[DFT-PBEsol] Li2AgP (0001) [P6_3/mmc], 11.4 Å film: work function = 1.9 eV
[DFT-PBEsol] δ′-Ti2N [I41/amd], (100) surface, 8.2 Å film: work function = 3.3 eV
[r2SCAN+rVV10] MoSe2 [P21/m], sheet, 1 layer (remark: doubtful: the k-mesh, or the interpolation on it, may be too coarse): work function = 5.3 eV [measured: MoSe2 (hexagonal monolayer, P63/mmc): work function 4.35 eV (monolayer, film, 300 K, UPS)]
[DFT-PBEsol] CoCuGaAs [Pmn21], (010) surface, 11.5 Å film: work function = 4.5 eV
[DFT-PBE] Al2Cu [P-3m1], (0001) surface, 12.4 Å film: work function = 4.3 eV
[rev-vdW-DF2] Mn2P2As3Cl3 [P31m], sheet, 1 layer (remark: doubtful): work function = 6.0 eV
[DFT-PBEsol] AsP, (11-20) film, about 9 Å thick, with Si for the outermost As: work function = 5.0 eV
[DFT (LDA)] In4Te3 (10-11) [R-3m], 11.1 Å film: work function = 4.4 eV
[DFT-PBE] AgInSn (010) [Amm2], 3.5 Å film: work function = 4.0 eV
[DFT (LDA)] FeSe [P4/nmm], sheet, 2 layers (remark: doubtful): work function = 4.4 eV [measured: FeSe (P4/nmm): work function 5.05 eV (on the (001) face, by laser photoemission, on a cleaved crystal)]
[BLYP] CrTe [Fm-3m], (001) surface, 11.4 Å film: work function = 3.9 eV
[DFT-PBEsol] LuS (10-10) [P6_3/mmc], 12.5 Å film: work function = 3.7 eV
[DFT-PBE] TiSe [Pnma], (001) surface, 6.3 Å film: work function = 4.0 eV
[PW91] B20 MnSi (001), 4.4 Å film: work function = 4.4 eV
[DFT (LDA)] β-SbO2 (001) [C2/c], 6.5 Å film: work function = 5.5 eV
[DFT-PBE] W2Mo (010) [Fmmm], 8.9 Å film: work function = 4.7 eV